TiO2 (Pnma) | GFN1-xTB (tight binding) (remark: doubtful: it relaxed to a cell whose proportions differ from the given one's by over 8%) | cell volume per atom: 14.8 Å³ per atom [measured: TiO2 (P42/mnm): volume = 10.41 Å³/atom (diffraction)]
cubic perovskite KNiF3 (Pm-3m), +1.5% biaxial strain in the (001) plane | r2SCAN | net magnetic moment μ: 0.00 Bohr magnetons per atom
SnGe<sub>5</sub>Se<sub>2</sub>Te<sub>4</sub> (Cm), +1% [001] uniaxial strain | LDA | hole conductivity effective mass (directional harmonic mean): 0.138 mₑ | elastic strain energy: 0.872 meV per atom | uniaxial stress σ (positive in tension): 1.083 GPa
Fe<sub>2</sub>CoNi (Pmm2) | SevenNet-0 (machine-learned potential) (remark: without LO-TO splitting) | top zone-centre optical mode: 263 cm^-1
ScGaAl2S6 (R3) | MACE-MPA-0 (machine-learned potential) | E<sub>f</sub>: -1.06 eV per atom
ordered GaTe<sub>0.25</sub>Se<sub>0.5</sub>S<sub>0.25</sub> (P3m1), 0% unlike-species pairs, P3m1 ordering | PBE+D4 (remark: doubtful: it includes the strain energy of another functional's geometry) | total energy with respect to the P3m1 configuration with 25% unlike-atom pairs: 0.126 meV per atom
PtSn4-type IrSn<sub>4</sub> | r2SCAN (remark: doubtful) | density of states N(E) averaged over approximately E<sub>F</sub> ± 0.2 eV: 0.375 states/eV per atom
RuCu<sub>2</sub>Al (P4/mmm) | MACE-MPA-0 (machine-learned potential) | E<sub>f</sub>: 0.03 eV per atom
InS (C2/m) | CHGNet 0.3.0+D3(BJ) (machine-learned potential) (remark: doubtful: it relaxed to a cell whose proportions differ from the given one's by over 8%) | lowest ω<sub>opt</sub>(Γ) (< 0 if imaginary): 29.85 cm^-1
Hf3Ru2CoAs3 (Amm2) | MACE-MPA-0 (machine-learned potential) | E<sub>f</sub>: -0.78 eV per atom
ZrGe<sub>2</sub>SiO<sub>8</sub> (Cmm2) | HSE03 | calculated E<sub>g</sub> (direct): 3.860 eV
NaAlTe<sub>2</sub> (P3m1) | SevenNet-0 (machine-learned potential) | E<sub>f</sub>: -0.57 eV per atom
ordered Hf<sub>3</sub>Ta<sub>0.5</sub>Nb<sub>0.5</sub>C<sub>4</sub> (C2/m) | SevenNet-0 (machine-learned potential) | arithmetic mean of the Voigt and Reuss shear moduli: 143.6 GPa | Young's modulus (Voigt–Reuss–Hill average): 364.8 GPa | ν<sub>H</sub>: 0.270 | polycrystalline P-wave velocity: 6.107 km/s | polycrystalline shear wave velocity: 3.426 km/s | elastic Debye temperature θ<sub>D</sub>: 492.8 K
Fe<sub>3</sub>Co<sub>2</sub>Pt (P4/mmm) | PBE | cell volume per atom: 12.3 Å³ per atom
AuF (I4/mmm) | r²SCAN+D3(BJ) | crystallographic density D<sub>x</sub>: 11.55 g/cm³ | mean nearest-neighbour distance: 2.424 Å | unit-cell edge length a: 3.415 Å | d<sub>avg</sub> (Au site to first-shell neighbours): 2.424 Å
Li<sub>2</sub>MnV<sub>3</sub>O<sub>8</sub> (P6<sub>3</sub>mc), shear strain of +4.5% between the [1-100] and [0001] directions | PBE | mean nearest-neighbour distance: 1.913 Å | minimum distance from O to its nearest neighbors: 1.807 Å | longest center-to-vertex distance in the O coordination polyhedron: 2.351 Å